At the PBEsol level, HfZr$_{2}$Pb$_{3}$O$_{9}$ (#6) shows a cell volume per atom of 14.3 Å³ per atom.
At the rigid-ion Morse (force field) level, SnTiBa$_{2}$O$_{6}$ (#25) (-2.4% biaxial strain in the (100) plane) (remark: doubtful) shows a cell volume per atom of 13.1 Å³ per atom.
According to EAM (force field), ReW$_{2}$ (#69) (-1% biaxial strain in the (001) plane) has a cell volume per atom of 14.7 Å³ per atom.
At the LDA level, Al2AsP (R3m) shows a cell volume per atom of 21.3 Å³ per atom.
At the PBEsol level, SnFe$_{6}$Ge$_{2}$Si$_{3}$ (#156) shows a cell volume per atom of 13.5 Å³ per atom.
According to PET-MAD-S 1.6 (machine-learned potential), ψ-In$_{2}$Au$_{3}$ has a cell volume per atom of 21.3 Å³ per atom.
At the PET-MAD-S 1.6 (machine-learned potential) level, α-caesium chloride (#221) shows a cell volume per atom of 35.5 Å³ per atom. In the lab, it shows a volume of 34.84 Å³/atom (diffraction).
According to PET-MAD-S 1.6 (machine-learned potential), rock-salt InP (Fm-3m) has a cell volume per atom of 20.7 Å³ per atom. In experiments on InP (F-43m), the volume is 25.27 Å³/atom (diffraction).